PBE run on beta-mercury sulfide finished: shear modulus (VRH average) = 15.74 GPa, Young's modulus (Voigt–Reuss–Hill average) = 42.75 GPa, C11 = 61.31 GPa, C12 = 44.81 GPa, C44 = 24.21 GPa, Poisson's ratio νH in the Hill approximation = 0.358 [measured: C11 = 81.3 GPa (β, 300 K), C12 = 62.2 GPa (β, 300 K), C44 = 26.4 GPa (cubic)]
r2SCAN run on lonsdaleite silicon, (10-10) plane strained biaxially by +3% finished: atomic volume = 21.1 A^3/atom [measured: unstrained Si (Fd-3m): volume = 20.02 Å³/atom (298 K, diffraction)]
PBEsol run on sphalerite-type cadmium selenide, under an applied pressure of 2 GPa finished: Poisson's ratio νH in the Hill approximation = 0.394, polycrystalline P-wave velocity = 3.698 km/s, transverse elastic wave velocity in the polycrystal = 1.549 km/s, Debye characteristic temperature from elastic data = 173.6 K [measured: CdSe (P63mc) at ambient pressure: Poisson's ratio = 0.38 (polycrystal, 295 K, from pulse-echo speeds of sound), longitudinal speed of sound = 3.86 km/s (300 K), transverse speed of sound = 1.622 km/s (polycrystal, 295 K, ultrasonic pulse-echo), Debye temperature = 181 K]
PBEsol run on fcc calcium (Fm-3m), under an applied pressure of 1.5 GPa finished: cell length a = 5.321 Å, density ρ = 1.767 g/cm^3, average distance from each atom to its closest neighbor = 3.762 Å, shortest Ca–neighbor distance in the first coordination shell = 3.762 Å, longest Ca–neighbour distance in the first coordination sphere = 3.762 Å, relative volume change = -7.252 % [measured: Ca (fcc, Fm-3m) at ambient pressure: a = 5.582 Å; Ca (α, Fm-3m) at ambient pressure: density = 1.55 g/cm³ (300 K)]
PBEsol run on GaN3ScY (P3m1) finished: bulk modulus B0 = 195 GPa
PBEsol run on Sn3Se2Te (P-3m1) finished: density ρ = 6.380 g/cm^3, average distance from each atom to its closest neighbor = 3.007 Å, cell length a = 4.291 Å, length of lattice vector c = 10.47 Å, average of the 6 shortest interatomic distances from the Sn site = 3.032 Å
PBE+D3 run on cubic zinc sulfide, [111] axis strained uniaxially by -1.5% finished: atomic volume = 19.7 A^3/atom [measured: unstrained ZnS (F-43m): volume = 19.09 Å³/atom (diffraction)]
PET-OMAD-S+D3(BJ) (machine-learned potential) run on KSbSn (P63mc) (remark: without LO-TO splitting) finished: maximum zone-center phonon frequency (no LO-TO splitting) = 180 cm^-1
PBEsol run on ordered In0.25Al0.75P (I-42m) finished: bulk modulus B0 = 82 GPa
MS2 run on B1 lead telluride finished: atomic volume = 33.6 A^3/atom [measured: volume = 33.36 Å³/atom (120 K, diffraction)]
r2SCAN run on CuPt3 (Pm-3m), at the lattice parameters of Au3Cu finished: room-temperature resistivity = 15.5 μΩ cm
PBEsol+D3 run on LiIS3 (P63) finished: calculated minimum direct energy gap = 1.609 eV
r2SCAN run on cubic Laves phase CaNi2, at the lattice parameters of YNi2 finished: net magnetization = 0.13 μ_B/atom
PBEsol run on boron subphosphide (R-3m), (0001) plane strained biaxially by +2.4% (remark: doubtful) finished: directionally averaged hole effective mass (harmonic mean) = 0.704 m_0
PBEsol run on wurtzite ZnTe (P63mc) (remark: doubtful) finished: κph ∥ c at 300 K = 17.12 W/(m K) [measured: ZnTe (cubic, F-43m): thermal conductivity = 0.18 W/(cm K) (300 K)]
PBE0 run on ordered Si0.5Ge0.25Sn0.25 (Pmm2) (remark: doubtful: the step to a band edge, which was taken from another method's bands, may not hold here) finished: calculated minimum direct energy gap = 1.557 eV
PBE run on zinc-blende indium phosphide, under an applied pressure of 2 GPa finished: directionally averaged hole effective mass (harmonic mean) = 0.148 m_0 [measured: InP (F-43m) at ambient pressure: hole mass = 0.56 m_e (300 K)]
PBEsol run on zinc-blende cadmium sulfide, (001) plane strained biaxially by +1.2% finished: electron effective mass m* = 0.11 m_0 [measured: unstrained CdS (P63mc): electron mass = 0.2 m_e (300 K)]
PBEsol run on PbSr2 (Pnma) finished: shear modulus (VRH average) = 13.13 GPa, Young's modulus (Voigt–Reuss–Hill average) = 33.17 GPa, Poisson's ratio νH in the Hill approximation = 0.263, polycrystalline P-wave velocity = 2.695 km/s, transverse elastic wave velocity in the polycrystal = 1.527 km/s, Debye characteristic temperature from elastic data = 150.9 K
MACE-MPA-0 (machine-learned potential) run on HfMoSi4 (P4/mmm) finished: lowest optical-branch frequency at the BZ center (negative for an imaginary mode) = 119.8 cm^-1
PBE run on CuRuTiW (P4mm) finished: N(E) within ~0.2 eV of EF = 0.466 states/eV per atom, ⟨vF⟩ = 3.712 10⁵ m/s
PET-OMAD-S (machine-learned potential) run on Os2Sc (P63/mmc) finished: bulk modulus B0 = 238 GPa
PET-OMat-S (machine-learned potential) run on C2MoTa (P-3m1) finished: lowest optical-branch frequency at the BZ center (negative for an imaginary mode) = 127.4 cm^-1
PBEsol run on AsIn4N3 (P-43m) finished: bulk modulus B0 = 104 GPa
r2SCAN run on Ga2AlP3 (P3m1) finished: atomic volume = 20.6 A^3/atom
WC run on zinc germanium nitride (R-3m) finished: electron effective mass m* = 0.43 m_0
WC run on rock-salt barium telluride, (110) biaxial strain, ε∥ = +2%, ε⊥ = 0 finished: calculated minimum direct energy gap = 1.846 eV
PBEsol run on AlB2-type hafnium diboride (P6/mmm) finished: bulk modulus B0 = 266 GPa [measured: bulk modulus = 210 GPa (298 K, derived from measured Young's and shear moduli; common value for TiB2, ZrB2 and HfB2)]
WC run on AuCu3-type In3Y, (001) plane strained biaxially by -3% (remark: doubtful) finished: ⟨vF⟩ = 6.796 10⁵ m/s
PBEsol run on TiP-type ZrAs (P63/mmc), +2.4% biaxial strain in the (0001) plane finished: strain component in the direction normal to (0001) = -2.160 %
PBE run on C2HfW (P-6m2) finished: atomic volume = 11.7 A^3/atom
PBEsol run on B2 PdCu (Pm-3m) finished: room-temperature resistivity = 4.4 μΩ cm [measured: resistivity = 5.48 μΩ cm (polycrystal, 295 K, resistometry)]